Computed values

We ran r2SCAN meta-GGA on omega-Ti and found that its average v_F is 2.254 10⁵ m/s.

When orthorhombic MnB4 in No. 58 (opposite spins on successive (001) layers) is calculated with DFT (PBE), the volume per atom is 7.3 A^3/atom. In experiments on MnB4 (C2/m), the volume is 7.33 Å³/atom (diffraction).

We ran r2SCAN meta-GGA on tetragonal Y2GaN3 in No. 139 and found that its elastic stiffness coefficient c13 is 109.7 GPa, its elastic stiffness coefficient c33 is 301.4 GPa, its elastic stiffness coefficient c44 is 117.0 GPa, its Poisson's ratio (Voigt–Reuss–Hill average) is 0.224, its aggregate compressional wave velocity V_P is 7.158 km/s and its polycrystalline shear wave velocity is 4.271 km/s.

We ran DFT (PBE) on hexagonal InSb in No. 194 and found that its enthalpy of formation is 0.04 eV per atom. As measured, InSb (zincblende, F-43m) has a formation enthalpy of -29.3 kJ/mol (298 K).

When trigonal NbWS3Se in No. 156 (-2% (0001) biaxial strain) is calculated with PBE+D3(BJ), the unit-cell edge length a is 3.185 angstrom, the cell length c is 12.28 angstrom, the density ρ is 6.960 g/cm³, the mean nearest-neighbor separation is 2.443 angstrom, the minimum distance from S to its nearest neighbors is 2.413 angstrom and the longest S–neighbour distance in the first coordination sphere is 2.427 angstrom.

We ran DFT (PBEsol) on LiAg3 in Pm-3m and found that its lowest optical phonon frequency at Γ (imaginary shown as negative) is 112.8 1/cm.

When an isolated sheet of W3S5Te is calculated with DFT (PBEsol) (remark: doubtful), the ionization energy is 5.09 eV.

When rhombohedral LaBiAl2O6 in No. 155 is calculated with DFT (PBE), the harmonic average of the effective mass of holes over crystal directions is 1.837 m_0.

When tetragonal Fe8Co7Ni in No. 123 is calculated with LDA (VWN), the electronic DOS in a window of about ±0.4 eV centered on the Fermi energy is 0.926 states/eV per atom, the spin polarization near E_F is -59.15 % and the max. atomic spin moment m_s is 2.754 μB.

When rhombohedral Pb2Zr7O16 in No. 148 is calculated with DFT (PBE), the calculated direct band gap is 3.548 eV.

When BaSr3V2O9 in P63/mmc is calculated with PBE+U, the unit-cell edge length a is 5.700 angstrom and the cell length c is 16.91 angstrom.

We ran rigid-ion Morse (force field) on SnZr2SiO8 in Cmm2 and found that its volume per atom is 11.4 A^3/atom.